With HSE06, we obtain for BaPdP (P213) a density of states within about 0.4 eV of the Fermi energy of 0.346 states/eV per atom.
Calculations on a (100)-oriented surface of tetragonal InGaAl2P4 (I-42m, no. 121) (5.6 Å thick film) with PBEsol yield an IP of 5.34 eV.
With r2SCAN, we obtain for germanium on the silicon site (next to 6 Hf, 2 Pd and 1 Si) in orthorhombic Hf3Pd4Si4 (Immm, no. 71) (Ge doping level: 5%) an a of 3.964 angstrom, a length of lattice vector b of 6.762 angstrom, a c-axis length of 13.05 angstrom, a mean dopant-site bond length (CN = 9) of 2.752 angstrom and a per-atom volume change ΔV/V_0 of 0.259 %.
With rev-vdW-DF2, we obtain for arsenic on the sulfur site (next to 3 Cu and 1 Ge) in orthorhombic copper germanium sulfide (Imm2, no. 44) (1/15 substitution) a density of states within about 0.4 eV of the Fermi energy of 0.211 states/eV per atom.
With PBEsol, we obtain for the (100) surface of MgSnP (P4/nmm) (8.8 Å film) an electron work function of 3.63 eV.
With HSE06, we obtain for tetragonal Na2PdH4 (I4/mmm, no. 139) an a of 5.317 angstrom, a c-axis length of 6.542 angstrom, a mass per unit volume of 2.809 g/cm³, an average nearest-neighbor distance ⟨d_NN⟩ of 1.886 angstrom and a minimum distance between any two atoms of 1.640 angstrom.
With PBEsol, we obtain for arsenic on the nitrogen site in orthorhombic nickel carbodiimide (Cmcm, no. 63) (1/16 substitution) a net magnetic moment of the simulation cell (spin only) of 0.029 μB and a max. atomic spin moment m_s of 1.177 μB.
With r2SCAN, we obtain for a (10-10)-oriented surface of rhombohedral TiMoC2 (R-3m, no. 166) (4.4 Å thick film) an electron work function of 4.39 eV.
Calculations on the (110) surface of NbW4Mo5 (P4/mmm) (8.9 Å film) with HSEsol yield a density of states within about 0.2 eV of the Fermi energy of 0.553 states/eV per atom.
With rVV10, we obtain for a neutral tungsten monovacancy (next to 2 S and 4 Se) in monoclinic TaW3S5Se3 (Pm, no. 6) (24-atom supercell, elemental reference states) an E_f of 3.40 eV.
Calculations on a slab model of the (100) surface of Mn3Ga2Al2 (~8 Å thick, indexed on the ordered crystal's axes) with PBEsol yield a calculated E_gap of 0.00 eV.
With MS1, we obtain for gold on the silver site in tetragonal AgInGa2 (P4/mmm, no. 123) (1/8 substitution) a density of states within about 0.4 eV of the Fermi energy of 0.347 states/eV per atom.
With PBEsol, we obtain for SrCa5Zn4Ga2 (P3m1) a heat of formation of -0.28 eV/atom.
Calculations on a neutral antimony-on-rhodium antisite defect (5-fold site) in tetragonal Ba2Rh3PdSb4 (P-4m2, no. 115) (30-site supercell) with HSE06 yield a density of states within about 0.4 eV of the Fermi energy of 0.433 states/eV per atom.
In the lab, bulk TiAl (P4/mmm) shows a band gap of 0 eV (metallic, no gap). With HSE06, we obtain for a (0001)-oriented surface of rhombohedral titanium aluminide (R-3m, no. 166) (9.1 Å thick film) a calculated E_gap of 0.00 eV.
With r2SCAN, we obtain for a (100)-oriented surface of monoclinic Ag7In3 (C2/m, no. 12) (21.9 Å thick film) a surface energy of 0.80 J m-2.
With HSE03, we obtain for Mn2Fe4CoPd5 (Pmm2) (remark: not the ground state) a magnetization M of 2.04 Bohr magnetons per atom.
Calculations on hexagonal LaCo4Al (P-6m2, no. 187) with PBEsol+DMFT yield a largest screened d-shell local moment in the paramagnetic phase of 0.732 μB and a maximum instantaneous local moment of a d shell of 1.595 μB.
Calculations on orthorhombic TiMoGe2Si2 (F222, no. 22) with HSE06 yield a calculated E_gap of 0.00 eV.
Calculations on cubic V12AsP3 (Fm-3, no. 202) with r2SCAN yield a cell volume per atom of 12.4 A^3/atom.
With HSEsol, we obtain for Hf2Nb2Zn (I4/mmm) a calculated E_gap of 0.00 eV.
With r2SCAN, we obtain for the (010) surface of TiW (Cmme) (9.1 Å film) an average nearest-neighbor distance ⟨d_NN⟩ of 2.672 angstrom, a separation of the film's two opposite outermost atomic planes of 6.881 angstrom and a minimum distance between any two atoms of 2.629 angstrom.
Calculations on Au5In (P2/m) with vdW-DF3-opt1 yield a density of states within about 0.2 eV of the Fermi energy of 0.301 states/eV per atom.
Calculations on indium on the tin site in trigonal Hf2SnS3Se3 (P3m1, no. 156) (1/4 substitution) with r2SCAN+rVV10 (remark: doubtful) yield a net magnetic moment of the simulation cell (spin only) of 0.372 μB and a max. atomic spin moment m_s of 0.056 μB.
With r2SCAN, we obtain for nickel on the aluminum site in tetragonal AgZn2AlSe4 (I-42m, no. 121) (1/5 substitution) a net magnetic moment of the simulation cell (spin only) of 3 μB and a max. atomic spin moment m_s of 1.467 μB.
Calculations on a (10-10)-oriented surface of hexagonal Mg3Y3IrZn2 (P-62m, no. 189) (12.3 Å thick film) with r2SCAN yield a calculated E_gap of 0.00 eV.
In the lab, bulk GeO2 (rutile, P42/mnm) shows a band gap of 4.68 eV (10 K, optical absorption). Calculations on the (001) surface of GeO2 (C2/m) (10.6 Å film) with r2SCAN yield a calculated E_gap of 3.36 eV.
Calculations on a (001)-oriented surface of monoclinic Pd3AuZn (C2/c, no. 15) (4.5 Å thick film) with r2SCAN yield an electron work function of 5.09 eV.
Calculations on tetragonal AuAgIn (I4mm, no. 107) with optB88-vdW (remark: doubtful: it includes the strain energy of another functional's geometry) yield a heat of formation of 0.00 eV/atom.
With DD-r2SCANH, we obtain for germanium on the phosphorus site in triclinic PbBiPO5 (P-1, no. 2) (1/6 substitution) a calculated width of the largest electronic gap close to E_F of 3.159 eV, a calculated energy of the lowest unoccupied state relative to the highest occupied state of 2.062 eV, a net magnetic moment of the simulation cell (spin only) of 1 μB and a max. atomic spin moment m_s of 0.212 μB.
Calculations on the (11-20) surface of ScZrN2 (R-3m) (9.6 Å film) with r2SCAN yield an average nearest-neighbor distance ⟨d_NN⟩ of 2.179 angstrom, a separation of the film's two opposite outermost atomic planes of 7.856 angstrom and a minimum distance between any two atoms of 2.132 angstrom.
Calculations on neutral interstitial hydrogen in monoclinic Hf4Nb2Al3C3 (C2/c, no. 15) (24-site supercell) with OFR2 yield a density of states within about 0.4 eV of the Fermi energy of 0.308 states/eV per atom.